Compound; Space group; System; experiment; Theory; Remark; Result
Ca₄(CN₂)N₂; Pnma; -; -; HSE06; -; "theoretical Eg (direct) 2.88 eV; ρ_calc 2.68 g/cm3; energy above the lowest-energy combination of other phases -9 meV/atom"
NaSb₄I₁₂Br₇Cl₂₄; P1; -; -; rev-vdW-DF2; with spin-orbit coupling; energy above the lowest-energy combination of other phases 41 meV/atom
Ta₃WNi₂N(101) slab; I4₁/amd; ISPIN = 1; -; r2SCAN; -; surface energy σ 2.89 J m⁻²
Ti₃Cu₄Sn₄; I-42m; -; -; r2SCAN; -; magnetic moment per atom 0.00 μB/atom
PtAs₂ (platinum diarsenide); Pa-3; -; formation enthalpy = -0.6071 eV/atom (powder, 298 K, torsion effusion decomposition pressures); r²SCAN+rVV10; -; ΔEf -0.60 eV/atom
TiNb₆Se₁₃; P6₃/m; -; -; r²SCAN+rVV10; -; ΔEf -1.06 eV/atom
inverse spinel Mg2TiO4; Imma; -; -; HSE06 with spin-orbit coupling where it matters, over all directions; -; electron effective mass 1.64 m_e
Ni₄Be₃Si; R-3m; -; -; r2SCAN; -; volume per atom 9.3 Å³/atom
Rb₁₅Ga(BF₄)Br₉Cl₆; R3m; -; -; HSE06; -; "theoretical Eg (direct) 5.12 eV; theoretical band-gap energy (incl. SOC) 5.03 eV"
orthorhombic yttrium nickelate; -; -; -; r2SCAN; -; volume per atom 10.5 Å³/atom
Ba3Sr3Lu2Ir2O12; R32; -; -; the study of doping limits (r²SCAN, against HSE06's band edges); -; n-type Fermi-level pinning position below the conduction band edge 2.30 eV
Ag₂CdSnSe₂S₂(001) slab; C2; -; -; r²SCAN+rVV10; on (001), S next to Ag and Cd, H to Se; "H₂S dissociation barrier relative to the adsorbed molecule at the DFT level used 0.07 eV; energy of the H₂S splitting transition state in the functional used for this attempt -0.78 eV; energy of H₂S fragments coadsorbed on neighboring sites, in the trial's functional -1.03 eV"
ZrNb₂C₂; R-3m; neutral V_C center; -; r2SCAN; -; change in total cell magnetization due to one vacancy 0.00 Bohr magnetons
Hf₃PdSb₇; P2₁/m; -; -; r2SCAN; -; ΔEf -0.46 eV/atom
Ni2Pt3Au2; I4/mmm; -; -; r2SCAN; -; ΔEf -0.06 eV/atom
Sc₇In₃S₁₂; C2/m; -; -; r²SCAN+rVV10; -; "average surface energy γ_avg of the Wulff particle 0.39 J m⁻²; relative area of the most exposed facet family in the Wulff construction 61 %; degree of flatness of the equilibrium particle shape 3.16; particle elongation (Gibbs–Wulff construction) 1.03; sphericity of the Wulff shape 0.72; nanoparticle formation energy (size 5 nm) -1.744 eV/atom"
Sc3SiS2; Immm; -; -; r2SCAN; -; "ρ_calc 3.36 g/cm3; energy above the lowest-energy combination of other phases 10 meV/atom; cohesive energy 5.48 eV/atom; density of states at the Fermi energy 0.29 per eV per atom"
SbAs3O9; Cc; -; -; r2SCAN; -; theoretical bandgap energy 2.82 eV
Na₃AlO₂; P-3m1; -; -; r2SCAN; -; ΔEf -1.68 eV/atom
Rh₄GaGeAs₂(011) slab; Pm; -; -; r2SCAN; on the GaAs side of (011), with the saddle 0.06 eV below the gas; Ea(H₂(g) dissociative adsorption, r2SCAN) 0 eV
Au₄In₃Sb₃; P3m1; -; -; r2SCAN; -; "ρ_calc 10.27 g/cm3; energy above the lowest-energy combination of other phases 66 meV/atom; cohesive energy 2.98 eV/atom; density of states at the Fermi energy 0.33 per eV per atom"
Ba2GeS4; Pnma; -; density = 4.19 g/cm³ (orthorhombic, calculated from X-ray cell); r2SCAN; -; "ρ_calc 4.09 g/cm3; energy above the lowest-energy combination of other phases 18 meV/atom; cohesive energy 4.52 eV/atom"
HgZnBeTe₃(011) slab; C222₁; -; -; r²SCAN+rVV10; -; surface energy σ 0.41 J m⁻²
Hf₃O₅F₂; P-1; -; -; r2SCAN; -; "shear modulus μ 66 GPa; elastic modulus 170 GPa"